Computed values

Calculations on In2Ge2ScGaTe6 (space group C2) with WC yield a calculated band gap of 0.00 eV. With PBEsol, we obtain for Pb2Sn2Se2TeS (space group Cm) a volume of 27.8 Å³ per atom. Calculations on Fr2WOCl5 (space group I4mm) with HSE12 yield a volume of 32.5 Å³ per atom. With HSE06, we obtain for SrCa2SnO (space group P4/mmm) a lowest optical phonon at the zone centre (negative if imaginary) of 92.34 cm⁻¹. Calculations on Li2Be2PAs (space group P-6m2) with r2SCAN yield a formation energy of -0.60 eV per atom. Experiment gives ZrS2 (P-3m1) a band gap of 1.82 eV. Calculations on ZrS2 (space group R-3m) with rev-vdW-DF2 yield a calculated band gap of 0.73 eV. With r2SCAN, we obtain for Al3PAs2 (space group I-4m2) (at 2 GPa) (remark: without LO-TO splitting) a highest zone-center phonon frequency of 445 cm⁻¹. Experiment gives unstrained HgSe (F-43m) a highest zone-centre phonon of 133 cm⁻¹ (90 K, Raman scattering). With LDA, we obtain for zinc-blende HgSe (space group F-43m) (-1.5% uniaxial strain along [111], other dimensions held) (remark: without LO-TO splitting) a highest zone-center phonon frequency of 142 cm⁻¹. With r2SCAN, we obtain for RbCdIrI4Cl2 (space group C2) a mean electron effective mass of 1.65 electron masses. With HSE06, we obtain for TaVSiC3 (space group P3m1) a formation energy of 0.00 eV per atom. Calculations on TaIrGe (space group F-43m) (ε_biax = +1.6% in the (110) plane) with mTASK yield a calculated smallest direct gap of 2.147 eV. Calculations on CdBe4S2Se3 (space group Imm2) with HSE06 yield a calculated smallest direct gap of 3.129 eV. With r2SCAN, we obtain for SrSc2S4 (space group I422) (remark: without LO-TO splitting) a highest zone-center phonon frequency of 402 cm⁻¹. Calculations on LuScCu4O8 (space group I-4) with PBEsol yield a net magnetic moment of 0.12 μB per atom. With r2SCAN, we obtain for V4TiO8 (space group C2/m) (remark: not the ground state) a largest spin moment on one atom of 1.676 μB. Calculations on Al4BP5 (space group R3m) with r2SCAN yield a formation energy of -0.52 eV per atom. With r2SCAN+rVV10, we obtain for MgBi2F8 (space group C2/m) a hole mass (harmonic mean over directions) of 1.758 m_e. Calculations on ordered Ta0.75Nb0.25 (space group Cmcm) with optB86b-vdW (remark: doubtful: it includes the strain energy of another functional's geometry) yield a formation energy of 0.00 eV per atom. With r2SCAN, we obtain for Al2Ga2PAsSb2 (space group Amm2) a hole mass (harmonic mean over directions) of 0.172 m_e, a highest zone-centre vibration of the computed cell of 380.2 cm⁻¹ and an energy of mixing from Ga4PAsSb2 and Al4PAsSb2 in the Amm2 structure of 3.616 meV/atom. With LDA, we obtain for Ir2SnGeTe8 (space group P-1) (remark: doubtful: it includes the strain energy of another functional's geometry) an energy of mixing from IrSnTe4 and IrGeTe4 in the C2/m structure of 5.632 meV/atom. Calculations on Fe9SnSi2 (space group Immm) with PBEsol yield a mean distance from Si to its 8 nearest neighbours of 2.409 Å. Calculations on Sn6SiO8 (space group F-43m) (at 5 gigapascals) with HSE06 yield a calculated smallest direct gap of 2.061 eV. With HSE12s, we obtain for Cd3Au3Ag2 (space group C2/m) a volume of 18.7 Å³ per atom. With PBEsol, we obtain for Rb2LiAsF6 (space group Fm-3m) (remark: doubtful: two programs disagree under PBEsol) a lowest optical phonon at the zone centre (negative if imaginary) of -88.65 cm⁻¹.